[HSE06] ZnS (P63mc, No. 186): volume = 19.9 Å³ per atom; vs experiment: volume 19.78 Å³/atom (16-layer polytype, diffraction)
[rVV10] MnGeBr4 (C2/m, No. 12): volume = 28.5 Å³ per atom
[SCAN+rVV10] Rb3ReH6 (Fm-3m): volume = 17.0 Å³ per atom
[PBEsol] InScN2 (P-3m1), P-3m1 order with 25% unlike pairs: volume = 14.0 Å³ per atom
[PBEsol] TiZrHf4N4O6 (Cm, No. 8): volume = 13.4 Å³ per atom
[PET-OMat-S (machine-learned potential)] YPt2Zn3 (P6/mmm): volume = 17.5 Å³ per atom
[PBEsol] TiS (P-6m2), at 4 GPa: volume = 14.0 Å³ per atom; vs experiment: TiS (R-3m) at ambient pressure: volume 14.86 Å³/atom (diffraction)
[vdW-DF-cx] tetragonal CHN (I4mm): volume = 13.5 Å³ per atom
[r²SCAN] Ti4Ru5Al (P4/mmm), +2.4% uniaxial strain along [100]: volume = 14.4 Å³ per atom
[r²SCAN] Mg5Hg3S7Se (P3m1, No. 156), +2% equibiaxial strain in (0001): volume = 24.8 Å³ per atom
[BLYP] CsIO3 (R3m, No. 160): volume = 23.2 Å³ per atom; vs experiment: volume 20.37 Å³/atom (296 K, diffraction)
[HSE12s+SOC] Al2CuIr (Cmme, No. 67): volume = 13.2 Å³ per atom
[PBEsol] gittinsite (ZrCaSi2O7): volume = 12.4 Å³ per atom; vs experiment: volume 12.38 Å³/atom (diffraction)
[HSE06] Ag6La2Ca (P6/mmm, No. 191), -2.4% [11-20] uniaxial strain: volume = 25.1 Å³ per atom
[PBEsol] PbI2 (Pnma): volume = 43.4 Å³ per atom; vs experiment: PbI2 (R-3m): volume 41.84 Å³/atom (diffraction)
[optB86b-vdW] Cu7Ni (I4/mmm, No. 139): volume = 11.5 Å³ per atom